- scandium oxyfluoride (ScOF) (space group Pca2_1, #29): r²SCAN, on the structure from r²SCAN, of the electrons alone, at long wavelengths index of refraction computed with r²SCAN 1.888, r2SCAN birefringence 0.186
- B2TeO6 (space group P2_1/c, #14): DFT (r2SCAN) enthalpy of formation -1.8 eV per atom
- K4BaV2S8 (space group Ibam, #72): r²SCAN+rVV10 frequency of the lowest-lying optical mode 46 1/cm, highest phonon frequency at Γ with the non-analytical term correction 536 1/cm, K vibrational wavenumber (in phase with its own images) 105 1/cm
- Ga2SiO5 (space group Cmc2_1, #36): DFT (r2SCAN) static ε_r 6
- BiTaSe2 (space group P-6m2): r²SCAN+rVV10, for the best-conducting or the mean polarisation lowest plasmon energy ħω_p (highest-conductivity or averaged polarization) 19.60 eV
- Ca2TiO4 (space group P2_1/c, #14): DD-r²SCANH excess of the smallest direct bandgap over the fundamental bandgap at the DD-r2SCANH level 0.00 eV
- calcium selenate (CaSeO4) (space group I4_1/a, #88): the Bethe-Salpeter equation (on r²SCAN's bands) S_1 exciton binding energy (BSE) 1.475 eV, E(first bright exciton) − E(S_1) 145 meV, first bright exciton's total oscillator strength 0.33 per nm³, lowest bright exciton oscillator strength for optimally polarised light 0.5 per nm³, ΔE_ST 529.6 meV
- yttrium amide (Y(NH2)3) (space group R3c, #161): r²SCAN+D3 calculated band gap 3.1 eV
- ZrGeAs (space group P4/nmm, #129): DFT (r2SCAN) enthalpy of formation -0.8 eV per atom
- LiAlTe2 (space group I-42d): DD-RSH-CAM with spin-orbit coupling calculated smallest vertical gap relative to the band gap E_g, both from DD-RSH-CAM 0.00 eV
- CaLu2Te4 (space group P2/m, #10): r²SCAN+rVV10 enthalpy of formation -1.6 eV per atom
- bismuth niobate (BiNbO4) (space group C2/c, #15): r²SCAN+D4 magnetic moment per atom 0.0 μB/atom
- ZrGa2Al (space group I4/mmm): DFT (r2SCAN) volume 17 Å³/atom
- Ca2Au2Bi (space group Cmmm, #65): DFT (PBE) magnetic moment per atom 0.0 μB/atom
- YGe2 (space group P6/mmm, #191): PBE, from the Fermi surface mean plasma frequency 5.81 eV
- Na3Al2As3 (space group Cmcm, #63): DFT (r2SCAN) magnetic moment per atom 0.0 μB/atom
- CuSb2Te2I (space group P-3m1, #164): r²SCAN, from the optical spectrum ħω_p (Drude) 2.38 eV
- ordered Cs0.5Rb0.5Br2.5Cl0.5 (space group Pmn2_1, #31): r²SCAN+rVV10 enthalpy of formation -1.1 eV per atom
- antimony oxybromide (SbOBr) (space group C2/c, #15): r²SCAN+D4 magnetic moment per atom 0.0 μB/atom
- RhReAs2Te2 (space group P2_1, #4): DFT (r2SCAN) mass per unit volume 9.38 g/cm3, energy relative to competing phases 41 meV/atom, atomisation energy per atom 4.21 eV per atom
- orthorhombic silicon disulfide: r²SCAN+rVV10 frequency of the highest optical mode at q = 0 neglecting LO–TO splitting 623 1/cm, frequency of the most intense Raman mode in the 120–400 cm⁻¹ range 144 1/cm, Raman scattering efficiency of the strongest peak in the 120–400 cm⁻¹ range 283.4 10⁻⁹ per cm and steradian, differential Raman cross-section per unit volume summed over all non-LO lines between 120 and 400 cm⁻¹ 524.5 10⁻⁹ per cm and steradian, fraction of the full spectrum's integrated Raman intensity due to the strongest line from 120 to 400 cm⁻¹ 22 % [experimental value: highest zone-centre phonon = 630 cm⁻¹ (bulk chain structure of edge-sharing tetrahedra, Raman)]
- corundum-type indium oxide: Boltzmann equation in r²SCAN κ_l,avg at T = 300 K (r²SCAN) 15.95 W/(m K) [experimental value: In2O3 (cubic, Ia-3): thermal conductivity = 13.09 W/(m K) (single crystal, 298 K)]
- RbMgBr3 (space group P4/mbm, #127): time-dependent LDA main EELS peak energy (TDDFT) 20.0 eV
- Ca3Al2As4 (space group C2/c): DFT (r2SCAN) magnetic moment per atom 0.0 μB/atom
- VMoRuGa (space group F-43m): DFT (PBEsol) mass per unit volume 9.56 g/cm3, electronic density of states at the Fermi level N(E_F) 1.14 per eV per atom
- zirconium monotelluride (ZrTe) (space group P6_3/mmc, #194): r²SCAN+rVV10 width of the spectral range with hyperbolic behavior 0.00 eV, metric chroma (C*) 2, L* colour parameter 71, CIELAB red–green component 1, b* value 0.00, minimum plasma energy over polarizations 1.95 eV
- calcium hydride chloride (CaHCl) (space group P-6m2, #187): DFT (r2SCAN) magnetic moment per atom 0.0 μB/atom
- MnP-type MoAs (space group Pnma): DFT (PBE) volume 16 Å³/atom
- SrCa2I6 (space group P-31m, #162): DFT (PBEsol) electron–phonon contribution to dE_g/dT near 300 K (lattice held fixed) -0.896 meV/K, ε_∞ (PBEsol) 3.8, ε_static at the PBEsol level 7.9, mean polar-mode phonon energy ħω from DFT-PBEsol 16 meV
- RuPtBe2 (space group Fm-3m, #225), wavelength: 633, thickness: 10: PBEsol, from the optical spectrum ħω_p (Drude) 7.79 eV
- Bi2NiTiO6 (space group R3, #146): r²SCAN+U mass per unit volume 8.26 g/cm3, energy relative to competing phases 27 meV/atom
- Zr3TlN (space group Pm-3m): DFT (r2SCAN) magnetic moment per atom 0.0 μB/atom